DFT results

Task: estimate the vdW-DF-cx result for C substituting for Ge in ilmenite-type MgGeO3 in R-3 (1 in 8).
Answer: theoretical largest energy gap near the Fermi level 3.095 eV and theoretical highest occupied to lowest unoccupied eigenvalue gap 3.095 eV
When undoped MgGeO3 (Pbca) is measured, the optical gap is 5.68 eV (polycrystal, 295 K, diffuse reflectance).

Q: What does MN12-SX give for S-site Te ($\mathrm{Te_{S}}$) (next to 2 Cd and 2 Zn) in Zn$_3$Cd$_3$S$_2$Se$_4$ in Pm, no. 6 (1 in every 4 substituted)?
A: The theoretical largest energy gap near the Fermi level is 1.553 eV and the theoretical highest occupied to lowest unoccupied eigenvalue gap is 1.553 eV.

Task: estimate the r2SCAN+rVV10 result for a neutral vacancy on the Cu sublattice ($\mathrm{V_{Cu}}$) in TiCu$_2$Li$_2$S$_4$ in I$\bar{4}$2m, no. 121 (36-atom supercell).
Answer: theoretical largest energy gap near the Fermi level 1.771 eV and theoretical highest occupied to lowest unoccupied eigenvalue gap 0.000 eV

Task: estimate the HISS result for 2H-MoS$_2$.
Answer: theoretical largest energy gap near the Fermi level 1.516 eV and theoretical highest occupied to lowest unoccupied eigenvalue gap 1.516 eV

Task: estimate the HSE06 result for V substituting for Nb in NbPO5 in P4/nmm (1 in 4).
Answer: theoretical largest energy gap near the Fermi level 3.170 eV and theoretical highest occupied to lowest unoccupied eigenvalue gap 3.170 eV

Q: What does HSE06 give for Bi substituting for Pb in NiPbF6 in R-3 (1 in 4) (remark: doubtful)?
A: The theoretical largest energy gap near the Fermi level is 1.815 eV.

Q: What does HSE06 give for Ga-site vanadium in SC16 GaAs in Pa$\bar{3}$, no. 205 (1 in every 16 substituted)?
A: The theoretical largest energy gap near the Fermi level is 0.415 eV, the theoretical highest occupied to lowest unoccupied eigenvalue gap is 0.415 eV, the net spin magnetization integrated over the cell is 2 μ_B and the largest local spin magnetic moment μ$_{spin}$ is 2.094 μ_B.
As measured, undoped GaAs (zincblende, F-43m) has a band gap of 1.42 eV (300 K, spectroscopic ellipsometry).

Q: What does PBEsol give for Si-site B ($\mathrm{B_{Si}}$) in ZnAg$_2$SiO$_4$ in I$\bar{4}$, no. 82 (1 in every 4 substituted)?
A: The theoretical largest energy gap near the Fermi level is 0.345 eV and the theoretical highest occupied to lowest unoccupied eigenvalue gap is 0.000 eV.

Task: estimate the DSH result for LiCdBO3 in P-6.
Answer: theoretical largest energy gap near the Fermi level 5.721 eV and theoretical highest occupied to lowest unoccupied eigenvalue gap 5.721 eV

Q: What does CAM-B3LYP give for Mg$_2$SrH$_6$ in P$\bar{3}$1m, no. 162?
A: The theoretical largest energy gap near the Fermi level is 7.120 eV and the theoretical highest occupied to lowest unoccupied eigenvalue gap is 7.120 eV.

Q: What does HISS give for Al-site In ($\mathrm{In_{Al}}$) in Rh2O3(II)-type Al$_2$O$_3$ (1 in every 16 substituted) (remark: doubtful: the cell isn't fully relaxed)?
A: The theoretical largest energy gap near the Fermi level is 8.121 eV and the theoretical highest occupied to lowest unoccupied eigenvalue gap is 8.121 eV.
Measurements on undoped Al2O3 (phase not stated) find a band gap of 8.7 eV.

Q: What does v2-sregTM give for MgCd4S2Te3 in R3m?
A: The theoretical largest energy gap near the Fermi level is 0.417 eV and the theoretical highest occupied to lowest unoccupied eigenvalue gap is 0.417 eV.